Q: What does PBEsol give for fluorite-type CoSi2 [#225] (shear strain of +2.25% between the [110] and [001] directions)?
A: The N(E) within ~0.2 eV of E_F is 0.354 states/eV per atom and the avg. Fermi velocity v_F is 7.267 10⁵ m/s.

Task: estimate the HSE06 result for a 2D sheet of CrPS4 (biaxial in-plane strain ε = +1%).
Answer: maximum local spin moment 2.982 Bohr magnetons

Task: estimate the revTPSS result for SnSi2O6 [#5] (remark: doubtful).
Answer: directionally averaged hole effective mass (harmonic mean) 2.893 m₀

Q: What does rigid-ion Morse (force field) give for GeSi3O8 [#10] (-0.8% axial strain in the [100] direction)?
A: The elastic strain energy is 0.626 meV/atom and the applied uniaxial stress (σ > 0 for tension) is -2.949 GPa.

Q: What does RPBE give for CdZnSSe [#156]?
A: The cell volume per atom is 25.7 Å^3/atom.

Task: estimate the Stillinger-Weber (force field) result for Hg3S2Se [Cm].
Answer: G_VRH 22.23 GPa, VRH Young's modulus 59.60 GPa, Poisson's ratio (Hill) 0.341, polycrystalline longitudinal elastic wave velocity v_l 3.411 km s⁻¹, v_t (polycrystal) 1.677 km s⁻¹ and Debye temperature from elastic constants 189.0 K

Q: What does EAM (force field) give for MoW4 [#12]?
A: The cell volume per atom is 15.9 Å^3/atom.

Task: estimate the r²SCAN+D3(BJ) result for InGaS2 [#187] (-3% axial strain in the [0001] direction).
Answer: calculated bandgap energy 1.24 eV

Task: estimate the PBE result for PdGe [#198] (in the CoGe lattice) (remark: doubtful).
Answer: N(E) within ~0.2 eV of E_F 0.246 states/eV per atom

Task: estimate the PBE0@PBE result for LiZnPS4 [#82].
Answer: calculated bandgap energy 4.57 eV
As measured, it has a band gap of 3.38 eV (powder, optical gap).

Task: estimate the vdW-DF-cx result for HfSeTe [P2/m] (+2.4% uniaxial strain along [100]).
Answer: elastic strain energy 2.063 meV/atom and applied uniaxial stress (σ > 0 for tension) 0.933 GPa

Task: estimate the HSE06@PBE result for PbSnF2Br2 [#99].
Answer: calculated bandgap energy 2.88 eV